| Formula | Space group | Case | Functional | Atomic volume [Å³ per atom] | lab value |
|---|---|---|---|---|---|
| wolframite-type MnMoO4 | P2/c | - | PBE+U | 11.9 | MnMoO4 (C2/m): volume 14.23 Å³/atom (diffraction) |
| rhombohedral HfN5Ti2V2 | R-3m, No. 166 | +0.8% uniaxial strain along [0001] | GGA-PBEsol | 9.4 | - |
| alpha-CuInSe2 | - | at 2 GPa | GGA-PBEsol | 23.4 | CuInSe2 (I-42d) at ambient pressure: volume 24.24 Å³/atom (diffraction) |
| BaSrNb2O6 | Fm-3m | - | GGA-PBEsol | 13.2 | - |
| triclinic ordered ZnSn0.25Ge0.25Si0.5N2 | P1, No. 1 | - | PET-OMat-S (machine-learned potential) | 11.6 | - |
| monoclinic ordered In0.5Ga0.25Al0.25Sb | Cm, No. 8 | +4.5% biaxial strain in the (001) plane | r²SCAN | 33.8 | - |
| 21R-CSi | - | +1.6% biaxial strain in the (0001) plane | Vashishta (force field) | 10.5 | unstrained CSi (P3m1): volume 10.35 Å³/atom (diffraction) |
| orthorhombic BiI4Li | Imma, No. 74 | +1% biaxial strain in the (001) plane | GGA-PBE | 41.2 | - |
| hexagonal CrMo2N4Ta | P-6m2, No. 187 | -2.25% uniaxial strain along [11-20] | r²SCAN | 9.6 | - |
| h-BN | P63/mmc | +0.8% uniaxial strain along [11-20] | LDA | 8.6 | unstrained BN (P63/mmc): volume 9.04 Å³/atom (diffraction) |
| CsCl-type AlSc | - | +3% biaxial strain in the (111) plane | GGA-PBE | 20.6 | - |
| tetragonal AgCuIn | I4mm, No. 107 | - | MACE-MPA-0 (machine-learned potential) | 17.4 | - |
| cubic Cu12LaNi | Fm-3c, No. 226 | - | GGA-PBE | 13.9 | - |
| MoReS2Se2 | P-6m2 | -0.8% biaxial strain in the (0001) plane | PBE+D3(BJ) | 17.8 | - |
| trigonal ordered Ge0.75Si0.25 | P3m1, No. 156 | -0.75% biaxial strain in the (0001) plane | PET-OMat-S (machine-learned potential) | 22.6 | - |
| orthorhombic Fe3Mo3Sn2 | Amm2, No. 38 | +1.2% uniaxial strain along [001] | MACE-MPA-0 (machine-learned potential) | 15.7 | - |
| orthorhombic ordered In0.75Ga0.25Sb0.25As0.75 | Pmm2, No. 25 | +2% biaxial strain in the (001) plane | LDA | 28.4 | - |
| hexagonal C2TaV | P-6m2, No. 187 | at 3 GPa | GGA-PBEsol | 9.8 | - |
| Tl2ZnVF7 | Ima2 | - | PBE+U | 16.4 | - |
| In6AlAs7 | Cm | +0.8% uniaxial strain along [100] | r²SCAN | 27.7 | - |
| tetragonal FePt3 | P4/mmm, No. 123 | - | MEAM (force field) | 14.2 | FePt3 (Pm-3m): volume 14.42 Å³/atom (diffraction) |
| tetragonal ordered KTa0.5Nb0.5O3 | P4/mmm, No. 123 | at 8 GPa | GGA-PBEsol | 12.2 | - |
| tetragonal LiSc | P4/nmm, No. 129 | P4/nmm order with 50% unlike pairs | r²SCAN+D3(BJ) | 21.0 | - |
| hexagonal MoN2Nb | P-6m2, No. 187 | - | PW91 | 10.5 | - |
| MnFePt6 | P4/mmm | - | GGA-PBEsol | 14.5 | - |
| Ga2CS | R3m | -2% uniaxial strain along [0001] | PET-OMat-S (machine-learned potential) | 16.2 | - |
| LiNi | Pm-3m | - | SevenNet-l3i5 (machine-learned potential) | 10.7 | - |
| TiSiC2 | R3m | - | r²SCAN | 11.7 | - |
| rhombohedral CuOSeY | R3m, No. 160 | - | GGA-PBEsol | 17.4 | - |
| hcp Mg | - | at 2 GPa | r²SCAN | 21.4 | Mg (P63/mmc) at ambient pressure: volume 23.79 Å³/atom (diffraction) |
| fluorite O2Ti | Fm-3m, No. 225 | - | WC | 9.1 | O2Ti (P42/mnm): volume 10.38 Å³/atom (diffraction) |
| Hg2TeS | Fmmm | - | r²SCAN | 26.4 | - |